Computed values

ordered Cd0.6Zn0.4S (I-4m2) by r²SCAN → energy of formation -0.85 eV/atom
TaNbPt2Se6Te2 (P3m1) by rev-vdW-DF2 (remark: doubtful: it includes the strain energy of another functional's geometry) → energy of formation -0.44 eV/atom
V2PdSi2 (P4/mbm) by r²SCAN → lattice constant a 6.257 Å, lattice constant c 3.404 Å, density 6.590 g/cm³, mean distance to the nearest neighbour 2.401 Å, shortest distance from Pd to its first shell of neighbours 2.450 Å, longest distance from Pd to its first shell of neighbours 2.450 Å
NiAu2 (Cmcm) by MACE-MPA-0 (machine-learned potential) → transverse speed of sound in a polycrystal 1.470 km/s, elastic Debye temperature 197.5 K
TeBiCl (P3m1) by HSE06+D3 → elastic constant C33 16.43 GPa, elastic constant C44 5.78 GPa, Poisson's ratio (Hill average) 0.249
trigonal K2GeF6, +1.2% biaxial strain in the (0001) plane by GGA-PBEsol → energy relative to the unstrained cell 0.371 meV/atom, mean in-plane stress, positive in tension 0.849 GPa
Fe5Ni7 (Cmmm) by HSE → theoretical band gap 0.00 eV
ordered Mg0.25Zn0.75S0.25Te0.75 (Amm2), -2% uniaxial strain along [100] by HSE → mean electron mass 0.16 m_e
Ta2PtSiGe (I4/m) by GGA-PBEsol (remark: without LO-TO splitting) → top optical phonon 447 cm-1
MnCoCl3I (P1) by LDA (remark: not the ground state; doubtful: it includes the strain energy of another functional's geometry) → energy of formation -0.74 eV/atom
CrRu3Al2 (Cmmm) by LDA → density of states within about 0.2 eV of the Fermi level 0.703 states/eV per atom, largest spin moment on one atom 0.000 μB
ZrS3 (P2_1/m), -2.25% uniaxial strain along [001] by r2SCAN+D3(BJ) (remark: doubtful) → hole mass (harmonic mean over directions) 1.569 m_e; vs measured: unstrained ZrS3 (P21/m): hole mass 0.49 m_e (along a, nano-ARPES)
LuV2 (P6/mmm) by HSE → density of states within about 0.2 eV of the Fermi level 0.568 states/eV per atom, mean Fermi velocity 4.424 10⁵ m/s
Mg4IrPtAl2 (P-6m2), at 4 GPa by GGA-PBEsol → volume 16.8 Å³/atom
Hf4CrC2N3 (I4mm) by OFR2 (remark: not the ground state; doubtful: the cell isn't fully relaxed) → net moment 0.00 μB/atom
Cr3Au (Pm-3n) by r²SCAN → theoretical band gap 0.00 eV
C4H2N4S4 (C2/c), at 1.5 GPa by LDA → volume 12.2 Å³/atom; vs measured: C4H2N4S4 (C2/c) at ambient pressure: volume 15.05 Å³/atom (291 K, diffraction)
Cu3AsSe4 (P-43m), -3% uniaxial strain along [001], other dimensions held by vdW-DF-C09 → theoretical band gap 0.00 eV; vs measured: unstrained Cu3AsSe4 (I-42m): band gap 0.88 eV (298 K)
Mg2TiO4 (Imma) by r²SCAN → volume 10.7 Å³/atom
Pt3Pd2Cu (P-3m1) by r²SCAN → density of states within about 0.2 eV of the Fermi level 1.451 states/eV per atom
CeCu2Si2 (I4/mmm), at 4 GPa by MACE-MPA-0 (machine-learned potential) (remark: without LO-TO splitting) → top optical phonon 436 cm-1
YTiF6 (Fm-3m) by GGA-PBEsol → net moment 0.12 μB/atom
LaFeO3 (Imma), -1.6% biaxial strain in the (001) plane by r²SCAN → net moment 0.96 μB/atom; vs measured: unstrained LaFeO3 (orthorhombic perovskite, Pnma): saturation moment per atom 0.0088 μB (single crystal, in a saturating field, weak ferromagnetic moment of canted antiferromagnet, bulk)
InScGe2O7 (C2) by MACE-MPA-0+D3(BJ) (machine-learned potential) → energy of formation -2.30 eV/atom